DFT results

(112̄0) In₃P₂As surface in P3m1, 4.2 Å thick film by DFT-LDA → IP 5.44 eV
BiSeI in Pnma, (010) surface, 6.3 Å film by r²SCAN → IP 5.76 eV; vs measured: BiSeI (Pnma): ionisation energy 6.3 eV (approximate, BiOI contamination on sample surface)
ZrSnS₄ in P2/m, sheet, 2 monolayers by HSE → IP 7.18 eV
HfSSe in P2/m, sheet, 3 monolayers by GGA-PBE → IP 5.71 eV
3C-SiC in F-43m, (110) surface, 6.2 Å film, hydrogen-capped by optB88-vdW → IP 5.44 eV
(010) ordered GeS₀.₅Te₀.₅ surface in Cm, 8.1 Å thick film by r²SCAN → IP 5.14 eV
SiO2, (0001) film, about 9 Å thick, with Se for the outermost O by revTPSS → IP 6.59 eV
TlInSe₂ (thallium indium selenide) in I4/mcm, (101) surface plane, 7.6 Å thick film by r²SCAN+rVV10 → IP 5.02 eV
(110) ordered Hf₀.₅Ti₀.₅O₂ surface in Pmc2₁, 10.7 Å thick film by HSE03 → IP 8.30 eV
(112̄0) wurtzite zinc monoselenide surface in P6₃mc, 6.0 Å thick film by WC → IP 5.94 eV; vs measured: ZnSe (phase not stated): ionisation energy 6.82 eV (photothreshold)
(112̄0) InAlO₃ surface in R3c, 5.2 Å thick film by PBE+D3 → IP 6.50 eV
GeS, neutral S vacancy in a sheet, 32-atom cell by GGA-PBEsol (remark: doubtful) → IP 4.84 eV
(001) AlSc₂N₃ surface in Immm, 18.5 Å thick film by GGA-PBE → IP 3.35 eV
ordered Sn₀.₅Ge₀.₅Bi₂S₄ in C2/m, sheet, 2 monolayers by DFT-LDA → IP 6.37 eV
GaP (gallium monophosphide), (110) surface plane, 7.8 Å thick film by GGA-PBE → IP 5.37 eV; vs measured: ionisation energy 5.95 eV ((110) face)
wurtzite CdTe in P63mc, (10-10) surface, 15.9 Å film by PBE+D3(BJ) → IP 5.23 eV; vs measured: CdTe (F-43m): ionisation energy 5.78 eV
(100) Na₃BiO₄ surface in I4̄2m, 13.1 Å thick film by DFT-LDA → IP 5.81 eV
α-germanium(II) selenide in Pnma, sheet, 3 monolayers by DFT-LDA → IP 4.74 eV; vs measured: GeSe (orthorhombic layered, Pnma): ionisation energy 5.48 eV (XPS)
(112̄0) MgHgZnS₃ surface in P3m1, 7.9 Å thick film by revPBE → IP 6.00 eV
Cs3HF2 in Immm, (001) surface, 19.2 Å film by PBEsol+D3(BJ) → IP 2.92 eV
Al2PAs in P3m1, (11-20) surface, 5.9 Å film by HSE → IP 6.03 eV
TiO2-II in Pbcn, (001) surface, 7.3 Å film by GGA-PBEsol → IP 6.67 eV; vs measured: TiO2 (P42/mnm): ionisation energy 7.57 eV (single crystal, (001) face, UPS work function plus XPS valence-band edge)
rock-salt PbTe in Fm-3m, (001) surface, 16.1 Å film by DFT-LDA → IP 4.75 eV; vs measured: PbTe (Fm-3m): ionisation energy 5 eV (photoemission threshold)
(010) PbHfS₃ surface in Pnma, 7.6 Å thick film by GGA-PBE → IP 6.25 eV